Calculated properties

- costibite CoSbS (space group Pmn21), (100) surface, 8.9 Å film: GGA-PBEsol workfunction 4.83 eV
- Cr2PAs (space group Pmn2_1), (100)-oriented surface, 7.8 Å thick film: PW91 (remark: doubtful) workfunction 4.49 eV
- 1T-chromium ditelluride, two-dimensional (2D) nanosheet, number of layers: 4: rev-vdW-DF2 workfunction 5.29 eV
- cobalt, (111) slab, around 14 angstroms thick, outermost cobalt swapped out for platinum: GGA-PBE workfunction 5.27 eV
- VTa4C5 (space group Immm), (010)-oriented surface, 6.6 Å thick film: GGA-PBE workfunction 3.75 eV
- alpha-Ti (space group P63/mmc), (0001) surface, 13.9 Å film: GGA-PBEsol workfunction 3.91 eV; vs experiment: work function 4.45 eV ((0001) face)
- CoFe4 (space group C2/m), (001)-oriented surface, 10.3 Å thick film: RPBE (remark: doubtful) workfunction 4.48 eV
- Sn2AuPd (space group P-3m1), (11-20)-oriented surface, 6.4 Å thick film: GGA-PBE workfunction 4.16 eV
- NbTiSi4 (space group Amm2), (010)-oriented surface, 7.0 Å thick film: GGA-PBE workfunction 4.54 eV
- Co2BaAs2 (space group I4/mmm), (101)-oriented surface, 7.4 Å thick film: r²SCAN (remark: doubtful) workfunction 3.61 eV
- GaTh2 (space group I4/mcm), (101)-oriented surface, 9.1 Å thick film: r²SCAN workfunction 3.13 eV
- α-strontium disilicide, (001)-oriented surface, 8.2 Å thick film: HSE workfunction 3.57 eV